| crystal | space group | case | measured | method | remark | result |
|---|---|---|---|---|---|---|
| tetragonal LiCuIn2Se4 | I-42m | - | LiCuIn2Se4 (alloy, I-42d): band gap 1.5 eV | evGW@r2SCAN | - | theoretical max. energy gap near E_F 0.775 eV; theoretical energy gap between occupied and unoccupied states 0.775 eV |
| monoclinic MgCdHgTe3 | Cm | - | - | TASK | - | theoretical max. energy gap near E_F 1.724 eV; theoretical energy gap between occupied and unoccupied states 1.724 eV |
| 4H-SnS2 | - | Cu substituting for Sn, sublattice concentration 1/8 | undoped SnS2 (4-layer polytype, P63mc): band gap 2.22 eV (optical absorption) | TASK | - | theoretical max. energy gap near E_F 1.001 eV; theoretical energy gap between occupied and unoccupied states 0.000 eV |
| tetragonal NaZn7O8 | P-4m2 | well-separated dopants | - | HSE | - | theoretical max. energy gap near E_F 2.720 eV; theoretical energy gap between occupied and unoccupied states 0.000 eV |
| orthorhombic GaAl3PAs3 | Amm2 | - | - | HSE | - | theoretical max. energy gap near E_F 2.008 eV; theoretical energy gap between occupied and unoccupied states 2.008 eV |
| orthorhombic ordered CdS0.25Te0.75 | Amm2 | - | - | HSE | - | theoretical max. energy gap near E_F 1.073 eV; theoretical energy gap between occupied and unoccupied states 1.073 eV |
| orthorhombic TiGe3O8 | Pmmm | - | - | r²SCAN | - | theoretical max. energy gap near E_F 1.826 eV; theoretical energy gap between occupied and unoccupied states 1.826 eV |
| triclinic Ag3Cu3P2S8 | P1 | Zn substituting for Cu (site 2 of 3), sublattice concentration 1/6 | undoped Ag1.5Cu1.5PS4 (alloy, Pmn21): band gap 2.37 eV (diffuse reflectance) | HSE | doubtful | theoretical max. energy gap near E_F 0.927 eV |
| monoclinic InAl5P2As4 | Pm | - | - | HSE | - | theoretical max. energy gap near E_F 1.669 eV; theoretical energy gap between occupied and unoccupied states 1.669 eV |
| trigonal MgHg2Zn5S8 | P3m1 | - | - | TPSSh | - | theoretical max. energy gap near E_F 1.505 eV; theoretical energy gap between occupied and unoccupied states 1.505 eV |
| LaAgOSe | P4/nmm | neutral Ag vacancy, 32-atom cell | - | r2SCAN+rVV10 | - | theoretical max. energy gap near E_F 1.904 eV; theoretical energy gap between occupied and unoccupied states 0.000 eV |
| Rb2LiAlH6 | P-3m1 | neutral Al-on-Li antisite, 60-atom cell | - | B3PW91 | - | theoretical max. energy gap near E_F 2.192 eV; theoretical energy gap between occupied and unoccupied states 1.363 eV |